Simulation summary

Calculations on Rb2ReCl6 in Fm-3m with DFT-PBEsol (remark: not the ground state) yield a maximum local spin moment of 1.916 μB.
Calculations on a CsMnBiCl6(11-20) slab in P312, No. 149 (film thickness 3.4 Å) with AM05 yield a maximum local spin moment of 4.482 μB.
With DFT-r2SCAN, we obtain for Zn replacing Ta in double perovskite strontium aluminum tantalate in Fm-3m, No. 225 (1 of 4 replaced) a maximum local spin moment of 0.254 μB.
With DFT-HSE06, we obtain for an InCrO2(11-20) slab in R-3m, No. 166 (film thickness 6.0 Å) a maximum local spin moment of 2.622 μB.
With DFT-r2SCAN, we obtain for a neutral missing vanadium atom in K2VBr6 in Fm-3m, No. 225 (cell size N_atoms = 36) a maximum local spin moment of 0.913 μB.
With HLE17, we obtain for In2MnTeO8 in Cmmm a maximum local spin moment of 3.120 μB.
With DFT-HSE06, we obtain for Nd2CN2O2 in P-3m1, No. 164 a maximum local spin moment of 2.823 μB.
With DFT-r2SCAN, we obtain for a neutral In interstitial in MoZnInF6 in P312, No. 149 (cell size N_atoms = 27) a maximum local spin moment of 1.978 μB.
Calculations on O replacing F (next to 1 Co and 2 Mg) in MgCoF4 in Cmmm, No. 65 (+1% equibiaxial strain parallel to (001), a {001} plane of the underlying tetragonal lattice, O doping level 6.25%) with DFT-HSE06 (remark: doubtful: the result may have an error that comes from the set-up or the analysis) yield a maximum local spin moment of 2.874 μB.
Calculations on Zr replacing Al (site 2 of 2) in calcium monoaluminate (CaAl2O4) in P2_1/m, No. 11 (1 of 8 replaced) with DFT-HSE06 (remark: doubtful: differences from other cells or methods may come from unequal k-meshes, smearings or other settings) yield a maximum local spin moment of 0.364 μB.
With DFT-HSE06, we obtain for CoSeBr in Pmmn, No. 59 a maximum local spin moment of 0.015 μB.
Calculations on a neutral Sc vacancy (site 2 of 2) in ScAl2N3 in P3m1 (48-atom cell) with DFT (LDA) yield a maximum local spin moment of 0.649 μB.
Calculations on SrRuP2O8 in C2/m with DFT-r2SCAN yield a maximum local spin moment of 1.246 μB.
Calculations on Ba2CuF6 in Cmce, No. 64 with DFT-r2SCAN yield a maximum local spin moment of 0.768 μB.
In the lab, Co3O4 (Fd-3m) shows an ordered moment of 3.26 μB (spinel, powder, for Co, 4.2 K, neutron diffraction). With DFT-PBEsol, we obtain for tricobalt tetraoxide (Co3O4) in Fd-3m, No. 227 a maximum local spin moment of 2.088 μB.
With HISS, we obtain for a BaMoF6(11-20) slab in R-3m, No. 166 (film thickness 11.2 Å) a maximum local spin moment of 1.294 μB.
Calculations on VSn3S8 in R-3m, No. 166 with DFT-HSE06 yield a maximum local spin moment of 1.106 μB.
With DFT-HSE06, we obtain for a BaVNiAs2(100) slab in I-4m2, No. 119 (film thickness 4.0 Å) a maximum local spin moment of 1.601 μB.
With r2SCAN+D3(BJ)-ATM, we obtain for Re replacing Hf in orthorhombic-II hafnium dioxide (1 of 8 replaced) (remark: doubtful: differences from other cells or methods may come from unequal k-meshes, smearings or other settings) a maximum local spin moment of 1.655 μB.
Calculations on the (100) surface of FeAsO4 in Pmn21 (8.7 Å film) with DFT-r2SCAN (remark: not the ground state) yield a maximum local spin moment of 4.155 μB.
Experimentally, CsVI3 (P63/mmc) has an ordered moment of 1.64 μB (for V, neutron diffraction). With r2SCAN+D3(BJ), we obtain for CsVI3 in P63/mmc (remark: not the ground state) a maximum local spin moment of 2.785 μB.
Calculations on a Ta2VO6(11-20) slab in P-31m, No. 162 (film thickness 7.7 Å) with DFT-PBEsol yield a maximum local spin moment of 1.548 μB.
Calculations on HfTi2VO8 in Cm with DFT-r2SCAN yield a maximum local spin moment of 0.799 μB.
With LDA (VWN)+U, we obtain for MnPtSe2S2 in P2/m, No. 10 (remark: not the ground state) a maximum local spin moment of 3.743 μB.
Calculations on neutral interstitial O in NaFeAlH6 in P312, No. 149 (cell size N_atoms = 72) with DFT-r2SCAN (remark: doubtful: the cell's symmetry or starting geometry may have kept it from a lower structure) yield a maximum local spin moment of 0.295 μB.
Calculations on F replacing O (site 1 of 4) in CuZnP2O7 in C2, No. 5 (1 of 28 replaced) with DFT-r2SCAN (remark: doubtful: the cell's symmetry or starting geometry may have kept it from a lower structure) yield a maximum local spin moment of 0.599 μB.
With rMS-RPBEl, we obtain for Re replacing Zr in ferroelectric orthorhombic zirconium oxide (1 of 8 replaced) (remark: doubtful: differences from other cells or methods may come from unequal k-meshes, smearings or other settings) a maximum local spin moment of 2.394 μB.
With DFT-PBEsol, we obtain for the (100) surface of sodium trifluorocuprate (NaCuF3) in Pnma, No. 62 (film thickness 11.1 Å) (remark: doubtful: two programs disagree under PBEsol) a maximum local spin moment of 0.695 μB.
With DFT-r2SCAN, we obtain for AgNiSO4F in P-1, No. 2 a maximum local spin moment of 1.721 μB.
Calculations on the (10-10) surface of rubidium nickel tribromide (RbNiBr3) in P6_3/mmc, No. 194 (film thickness 12.5 Å) with DFT-PBEsol (remark: not the ground state) yield a maximum local spin moment of 1.370 μB.
Calculations on a thin film exposing the (10-11) face of Zr3O2 (~12 Å thick, outermost Zr replaced by Ti) with DFT-HSE06 yield a maximum local spin moment of 0.652 μB.
Calculations on Ca replacing Ru in C54 RuAl2 (1 of 8 replaced) with WC yield a maximum local spin moment of 0.000 μB.